DFT results

DFT (r2SCAN) run on C11b Hf₂Cu(100), slab thickness = 6.3 Å finished: work function = 3.35 eV
DFT (r2SCAN) run on Ni1 Pt1 V1(110) [#47], slab thickness = 6.4 Å finished: work function = 5.07 eV
DFT (PBEsol) run on Au1 Tl2(101) [#140], slab thickness = 4.4 Å finished: work function = 3.76 eV
DFT (PBEsol) run on Ni1 Pd1 Si2(100) [#4], slab thickness = 9.0 Å finished: work function = 4.98 eV
DFT (PBE) run on C54 TiSi2 [Fddd], (001) surface, 10.6 Å film finished: work function = 3.71 eV [measured: TiSi2 (Fddd): work function = 4.53 eV (photoemission in ultrahigh vacuum)]
DFT (r2SCAN) run on C4 Hf1 Mo2 Ti1(010) [#12], slab thickness = 7.8 Å finished: work function = 3.83 eV
DFT (PBE) run on F1 I1 Pb1, Au dopant on a Pb site in a sheet, in-plane εxx = εyy = +1.5%, 1/8 substitution (remark: doubtful) finished: work function = 5.57 eV
DFT (PBE) run on Mo2 Si6 W1, (001) slab, thickness ≈ 10 Å, indexed as {100} in the underlying tetragonal cell finished: work function = 4.77 eV
DFT (PBE) run on CoNi2Si6 [I4/mmm], (100) surface, 7.6 Å film finished: work function = 4.77 eV
DFT-LDA run on Hf1 N2 Ti1(010) [#12], slab thickness = 13.9 Å finished: work function = 3.06 eV
DFT (PBEsol) run on Ag1 Zr2(001) [#139], slab thickness = 6.1 Å finished: work function = 3.84 eV
DFT (PBEsol) run on NaCl-type ScBi(110), slab thickness = 6.3 Å finished: work function = 4.07 eV